Calculated properties

cubic Ag2S in Fm-3m (pressurized to 4 GPa) was studied in PET-MAD-S 1.6 (machine-learned potential), where its volume equals 19 Å³/atom. Experiment gives Ag2S (P21/c) at ambient pressure a volume of 18.95 Å³/atom (diffraction). Within PET-OMAD-S (machine-learned potential), tetragonal NbBiSr2O6 in P4/mmm is found to have a volume of 15 Å³/atom. orthorhombic Ga2Ni3Ti3B in Amm2 ((001) biaxial strain, ε = +2%) was studied in PBEsol, where its volume equals 13 Å³/atom. orthorhombic ordered Mg0.5Zn0.5O in Cmmm was studied in r²SCAN, where its volume equals 12 Å³/atom. Within PBEsol, cubic GeTe is found to have a volume of 26 Å³/atom. Experimentally, it has a volume of 27.27 Å³/atom (diffraction). Within PBE+D3(BJ), monoclinic As4P3Cl3 in Pc is found to have a volume of 24 Å³/atom. orthorhombic AlCuNb2 in Pmmm ((001) biaxial strain, ε = -0.5%) was studied in r²SCAN, where its volume equals 16 Å³/atom. hexagonal BP in P-6m2 was studied in GFN1-xTB (tight binding), where its volume equals 16 Å³/atom. Experiment gives BP (F-43m) a volume of 11.68 Å³/atom (diffraction). rhombohedral NiCoSi4 in R-3m (uniaxial strain ε = -1.5% along [0001]) was studied in PET-OMAD-S (machine-learned potential), where its volume equals 13 Å³/atom. Within PBE+D3(BJ), hexagonal MoSeTe in P-6m2 is found to have a volume of 22 Å³/atom. Within r²SCAN, rhombohedral ordered CdS0.5Te0.5 in R3m is found to have a volume of 30 Å³/atom. Within PET-OMat-S (machine-learned potential), TaMoCo6 in P-6m2 (-0.75% biaxial strain in the (0001) plane) is found to have a volume of 12 Å³/atom. rhombohedral Ag2Ge2O3 in R-3m (pressurized to 1.5 GPa) was studied in PBEsol, where its volume equals 14 Å³/atom. antiperovskite Co3SnC in Pm-3m (+2.4% biaxial strain in the (001) plane) was studied in PBE, where its volume equals 12 Å³/atom. Ge2SbGaTe5 in P3m1 was studied in rev-vdW-DF2, where its volume equals 28 Å³/atom. Within PBEsol, tetragonal GeGa2Te4 in I-4m2 is found to have a volume of 26 Å³/atom. Within PW91, cubic AuLi3 in Fm-3m is found to have a volume of 16 Å³/atom. In the lab, it shows a volume of 15.64 Å³/atom (diffraction). Within SevenNet-0 (machine-learned potential), MnTe in Fm-3m is found to have a volume of 24 Å³/atom. When MnTe (P63/mmc) is measured, the volume is 25.08 Å³/atom (diffraction). Within SevenNet-l3i5 (machine-learned potential), rhombohedral GeBi2Se2Te2 in R-3m (remark: doubtful: it relaxed to a cell whose proportions differ from the given one's by over 8%) is found to have a volume of 30 Å³/atom. monoclinic NbRhSr4O8 in C2/m was studied in MACE-MPA-0 (machine-learned potential), where its volume equals 15 Å³/atom. rutile SnO2 in P4_2/mnm was studied in PET-OMAD-S (machine-learned potential), where its volume equals 12 Å³/atom. In experiments on it, the volume is 11.92 Å³/atom (diffraction). cubic TiSnPb2O6 in Fm-3m (pressurized to 6 GPa) was studied in SevenNet-0+D3(BJ) (machine-learned potential), where its volume equals 13 Å³/atom. rhombohedral ScGeSbTe4 in R3m ((0001) biaxial strain, ε = +1%) was studied in rVV10, where its volume equals 32 Å³/atom. Within PBE+U, rhombohedral GaMn9Mg2O16 in R3m is found to have a volume of 11 Å³/atom. monoclinic ordered CdS0.25Se0.25Te0.5 in Pm ((001) biaxial strain, ε = -3%) was studied in Stillinger-Weber (force field), where its volume equals 29 Å³/atom. trigonal ordered In0.25Ga0.75N in P3m1 was studied in PBE, where its volume equals 13 Å³/atom. Within PBEsol, trigonal Ge3C in P3m1 is found to have a volume of 17 Å³/atom. Within revPBE, monoclinic Mo2VSc in P2/m is found to have a volume of 17 Å³/atom. h-BN in P6_3/mmc ((0001) biaxial strain, ε = +1.5%) was studied in GFN1-xTB (tight binding), where its volume equals 9 Å³/atom. As measured, unstrained BN (P63/mmc) has a volume of 9.04 Å³/atom (diffraction). Within PBE, orthorhombic MoSnO4F2 in Pmmm (pressurized to 2 GPa) is found to have a volume of 15 Å³/atom. Within PBEsol, tetragonal ordered Hf0.5Zr0.5B in P4/mmm is found to have a volume of 14 Å³/atom. cubic VZrF6 in Fm-3m was studied in SevenNet-0 (machine-learned potential), where its volume equals 18 Å³/atom. In the lab, it shows a volume of 16.74 Å³/atom (diffraction).